Simulation summary

optB88-vdW gives Hf4CN3 in No. 15 (shear strain of +1.5% between the [010] and [100] directions) a computed band gap of 0.00 eV.
N12 gives W2TiO8 in No. 164 (with the lattice vectors of ZrW2O8) an electron effective mass of 1.05 m_e.
HSE06+D3(BJ) predicts that C16H4Cl4N4 in P-1 (+1% biaxial strain in the (010) plane) has a computed smallest direct gap of 2.275 eV.
DFT-PBEsol gives VNa2KSe4 in No. 121 a hole mass (harmonic mean over directions) of 0.888 m_e.
DFT-PBEsol gives SnCo7 in No. 225 (+2.4% uniaxial deformation along [110]) a magnetic moment of 1.23 μB/atom.
DFT-HSE06 predicts that Na2GeSSe2 in No. 36 has an onset of strong absorption (10 per μm) of 3.285 eV, a reflectance at 589 nm of 14.22 %, a refractive index at 589 nm of 2.211, an extinction coefficient at 589 nm of 0.000, a refractive index at 193 nm of 2.476 and an extinction coefficient at 193 nm of 1.314.
vdW-DF-cx predicts that Re4Cr3 in No. 139 has a density of states within about 0.2 eV of the Fermi level of 1.074 states/eV per atom.
DFT-r2SCAN gives AgBaAsS4 in No. 82 (remark: doubtful) a hole mass (harmonic mean over directions) of 1.702 m_e.
DFT-r2SCAN predicts that Al2STe2 in No. 44 (remark: doubtful) has an electron effective mass of 0.37 m_e.
DFT-PBEsol predicts that Al2CuNiRh in No. 156 (external pressure of 3 GPa) has a volume of 13.5 Å³/atom.
DFT-r2SCAN gives Al2Hf5N3 in No. 166 (+1% uniaxial deformation along [11-20]) a volume of 14.9 Å³/atom.
PET-MAD-S 1.6+D3(BJ) (machine-learned potential) gives C20H20S2 in P-1 (at 0.5 GPa) (remark: doubtful: it relaxed to a cell whose proportions differ from the given one's by over 8%) a volume of 8.9 Å³/atom. Experiment gives C20H20S2 (P-1) at ambient pressure a volume of 10.03 Å³/atom (300 K, diffraction).
PET-OMat-S (machine-learned potential) gives In2TlCsICl3 in No. 6 (remark: doubtful: it relaxed to a cell whose proportions differ from the given one's by over 8%) a volume of 41.5 Å³/atom.
DFT-HSE06 predicts that Ge4STe3 in No. 160 (+1% biaxial strain parallel to (0001)) has a lattice constant a of 8.279 Å, a lattice constant c of 10.72 Å, a density of 5.524 g/cm³, a mean distance to the nearest neighbour of 2.633 Å, a shortest distance from Ge to its first shell of neighbours of 2.458 Å and a longest distance from Ge to its first shell of neighbours of 3.180 Å.
LDA (VWN) predicts that ScZrBi in I4/mmm (-3% biaxial strain in the (110) plane) has a density of states within about 0.2 eV of the Fermi level of 1.066 states/eV per atom.
DFT-r2SCAN gives Pb3CdSe2Te2 in No. 160 a formation energy of -0.56 eV/atom.
DFT-PBEsol predicts that Hg3Mg2Se5 in No. 119 has a volume of 27.8 Å³/atom.
DFT-PBEsol predicts that EuCuAs in P4/nmm has a density of 8.259 g/cm³, a mean distance to the nearest neighbour of 2.701 Å, a lattice constant a of 4.149 Å, a lattice constant c of 6.783 Å and a shortest distance from Cu to another atom of 2.546 Å.
rev-vdW-DF2 gives γ-CuTi-type AgTi (+0.8% uniaxial deformation along [110]) a density of states within about 0.2 eV of the Fermi level of 0.520 states/eV per atom.
DFT-PBEsol gives GaSc3O6 in No. 146 a computed band gap of 4.29 eV.
DFT-HSE06 predicts that ScB4N5 in No. 82 has a volume of 7.1 Å³/atom.
HSE06+D3 gives CCl3F3Si in No. 12 (external pressure of 2 GPa) a volume of 18.5 Å³/atom. Measurements on CCl3F3Si (C2/m) at ambient pressure find a volume of 21.24 Å³/atom (diffraction).
N12 gives Hg2Pb3S5 in No. 12 a hole mass (harmonic mean over directions) of 0.524 m_e.
HSE06+D3 gives gold(III) chloride (AuCl3) in No. 14 (+0.5% biaxial strain parallel to (001)) a lattice constant a of 6.743 Å, a lattice constant b of 11.31 Å, a lattice constant c of 6.616 Å, a density of 4.403 g/cm³, a mean distance to the nearest neighbour of 2.267 Å and a shortest distance from Au to its first shell of neighbours of 2.241 Å. Experimentally, AuCl3 (P21/c) has a = 6.57, b = 11.04, c = 6.44 Å (X-ray cell quoted from Acta Cryst. 11, on the paper's own axes). Experimentally, unstrained AuCl3 (P21/c) has a density of 4.7 g/cm³.
DFT-HSE06 predicts that rutile vanadium dioxide has a magnetic moment of 0.33 μB/atom.
DFT-PBEsol gives CsBaP in P4/nmm a lowest optical phonon at the zone centre (negative if imaginary) of 21.75 cm⁻¹.
DFT-r2SCAN gives boron triiodide (BI3) in No. 176 (external pressure of 8 GPa) a computed band gap of 2.18 eV.
DFT-PBEsol gives Cd4Pd2CaSrSi2 in No. 5 a density of states within about 0.2 eV of the Fermi level of 0.507 states/eV per atom.
DFT (LDA) gives Zn3Mg4O7 in No. 166 (external pressure of 8 GPa) a computed band gap of 2.68 eV.
DFT-PBEsol gives MnPd4 in P-1 (+1% uniaxial strain along [010]) a magnetic moment of 0.00 μB/atom.
DFT-PBEsol gives Sc2ZnSnN4 in Pm (remark: doubtful) a hole mass (harmonic mean over directions) of 1.617 m_e.
DFT-PBEsol predicts that SmAgSe2 in No. 166 (with the lattice vectors of NaSmSe2) has a density of states within about 0.2 eV of the Fermi level of 2.550 states/eV per atom, a mean Fermi velocity of 0.564 10⁵ m/s, a spin polarisation near the Fermi level of 94.96 % and a largest spin moment on one atom of 5.277 μB.